First-principles data

DFT (r2SCAN) run on BiMg₅Pd₅Rh (Pmmm) finished: cell volume per atom = 16.4 Å³/atom
hybrid DFT (HSE06) run on Ca4(CN2)N2 (Pnma) finished: cell volume per atom = 15.7 Å³/atom
DFT (r2SCAN) run on Ca2PN3 (Cmc21) finished: cell volume per atom = 13.8 Å³/atom
DFT (r2SCAN) run on Ni₃SbSn₂ (Cmcm) finished: cell volume per atom = 17.0 Å³/atom
DFT (r2SCAN) run on CoCuGa₂Ge (P3m1) finished: cell volume per atom = 14.1 Å³/atom
DFT (r2SCAN) run on AuGdO₃ (Pbcm) finished: cell volume per atom = 13.8 Å³/atom
DFT (r2SCAN) run on Fe₁₄In₄Mn₄Sc₃Sn₁₄ (Amm2) finished: cell volume per atom = 17.4 Å³/atom
DFT (r2SCAN) run on F₆MgSi (R-3) finished: cell volume per atom = 11.1 Å³/atom
DFT (r2SCAN) run on Ag₂RbSe₂ (P-3m1) finished: cell volume per atom = 27.4 Å³/atom
optB86b-vdW run on Ta₂Te₃ (C2/m) finished: cell volume per atom = 26.2 Å³/atom; vs expt.: volume = 25.83 Å³/atom (diffraction)
DFT (r2SCAN) run on CdK₂O₂ (P2₁/c) finished: cell volume per atom = 19.2 Å³/atom; vs expt.: CdK2O2 (Pbcn): volume = 19.20 Å³/atom (diffraction)
DFT (r2SCAN) run on Ra2OsO6 (P-3m1) finished: cell volume per atom = 15.3 Å³/atom
r2SCAN+rVV10 run on As₂Be₂Ca (I4/mmm) finished: cell volume per atom = 17.2 Å³/atom
DFT (r2SCAN) run on O₆SbSnTl (P312) finished: cell volume per atom = 12.8 Å³/atom
r2SCAN+rVV10 run on gamma-CaO₄S (P6₂22) finished: cell volume per atom = 14.6 Å³/atom; vs expt.: volume = 14.73 Å³/atom (diffraction)
rev-vdW-DF2 run on Ta4NbRe2Se2 (I4/mmm) finished: cell volume per atom = 18.0 Å³/atom
r2SCAN+rVV10 run on Be₂HgSe₃ (Cc) finished: cell volume per atom = 20.3 Å³/atom
DFT (r2SCAN) run on CdHPO3 (R-3) finished: cell volume per atom = 12.4 Å³/atom; vs expt.: volume = 12.26 Å³/atom (293 K, diffraction)
hybrid DFT (HSE06) run on Ca3SnTe4 (Cmmm) finished: cell volume per atom = 32.7 Å³/atom
DFT (r2SCAN) run on MnPSc (P4/nmm) finished: cell volume per atom = 15.4 Å³/atom
DFT (r2SCAN) run on O₁₂VZn₁₁ (R3) finished: cell volume per atom = 12.0 Å³/atom
DFT (r2SCAN) run on Ag4GaTa3O12 (P21/m) finished: cell volume per atom = 11.6 Å³/atom
r2SCAN+rVV10 run on Al₈Cr₇Se₂₀ (R3m) finished: cell volume per atom = 22.6 Å³/atom
DFT (r2SCAN) run on B₃O₆Sn (Pa-3) finished: cell volume per atom = 14.6 Å³/atom